Calculated properties

SevenNet-l3i5 (machine-learned potential) predicts that FeGe₂MnZr (space group I4̄m2, No. 119) has a V/N of 15.3 Å^3/atom. SOGGA11 predicts that Fe₅Ir (space group Amm2, No. 38) (remark: doubtful: the cell isn't fully relaxed) has a V/N of 11.5 Å^3/atom. DFT (r2SCAN) predicts that ordered Ba₁.₅Sr₀.₅RhO₄ (space group P3̄m1, No. 164) has a V/N of 17.2 Å^3/atom. SevenNet-l3i5+D3(BJ) (machine-learned potential) gives Dy₂Si₂O₇ (dysprosium pyrosilicate) (space group C2/m, No. 12) a V/N of 13.1 Å^3/atom. Experiment gives Dy2Si2O7 (P-1) a volume of 12.03 Å³/atom (293 K, diffraction). hybrid DFT (HSE06) predicts that Ni₂SeTeY₇ (space group Imm2, No. 44) (ε_[001] = +0.5%, uniaxial) has a V/N of 25.7 Å^3/atom. N12 predicts that ClGdO₄Sb₂ (space group P4/mmm, No. 123) has a V/N of 15.5 Å^3/atom. Stillinger-Weber (force field) predicts that ZnS (space group P63mc) (+3% biaxial strain in the (0001) plane) has a V/N of 20.3 Å^3/atom. Measurements on unstrained ZnS (8-layer polytype, P63mc) find a volume of 19.71 Å³/atom (diffraction). DFT-PBEsol gives AlIn₅P₅Sb (space group Pmm2, No. 25) (ε_[100] = -1%, uniaxial) a V/N of 25.7 Å^3/atom. DFT (r2SCAN) gives Pb4STe3 (space group R-3m) (+1.5% biaxial strain in the (0001) plane) a V/N of 33.1 Å^3/atom. DFT-PBEsol gives C₂LiO₆V (space group R3̄, No. 148) a V/N of 9.1 Å^3/atom. DFT (r2SCAN) predicts that TiCoSi (space group Pnma) (at 2 GPa) has a V/N of 12.7 Å^3/atom. DFT (r2SCAN) predicts that BaLi₂O₄Sn (space group I4̄2m, No. 121) has a V/N of 14.0 Å^3/atom. PET-OMat-S (machine-learned potential) gives RuPt2AgCu4 (space group R-3m) (+1.5% biaxial strain in the (11-20) plane) a V/N of 14.0 Å^3/atom. optPBE-vdW predicts that Ba2AuCuBi2 (space group P-6m2) (at 6 GPa) has a V/N of 28.9 Å^3/atom. DFT-PBEsol predicts that ordered MgMnS₁.₅Se₀.₅ (space group Cm, No. 8) (ε_[001] = +2%, uniaxial) has a V/N of 22.2 Å^3/atom. DFT-PBEsol gives Cd3HgSSe3 (space group Pm) a V/N of 27.5 Å^3/atom. hybrid DFT (HSE06) gives NiAs-type niobium(II) sulfide a V/N of 15.3 Å^3/atom. When NbS (P63/mmc) is measured, the volume is 15.42 Å³/atom (diffraction). DFT-PBEsol gives Al₃Rh (space group P6₃/mmc, No. 194) a V/N of 15.1 Å^3/atom. PET-MAD-S 1.6 (machine-learned potential) gives AlIrTaTc (space group P4̄3m, No. 215) a V/N of 14.9 Å^3/atom. WC predicts that CIn₂S (space group I4̄2d, No. 122) has a V/N of 20.4 Å^3/atom. PET-OMat-S (machine-learned potential) gives InSr₂Te₄Y (space group P2/m, No. 10) a V/N of 35.7 Å^3/atom. LAK predicts that cubic SbTi₃ has a V/N of 18.2 Å^3/atom. Experimentally, it has a volume of 17.76 Å³/atom (diffraction). EAM (force field) gives AgCu₅ (space group P6̄2m, No. 189) a V/N of 13.0 Å^3/atom. mBEEF gives As₂LaMg₂ (space group P3̄m1, No. 164) (biaxial ε∥ = +1.5%, (0001) plane) a V/N of 24.3 Å^3/atom.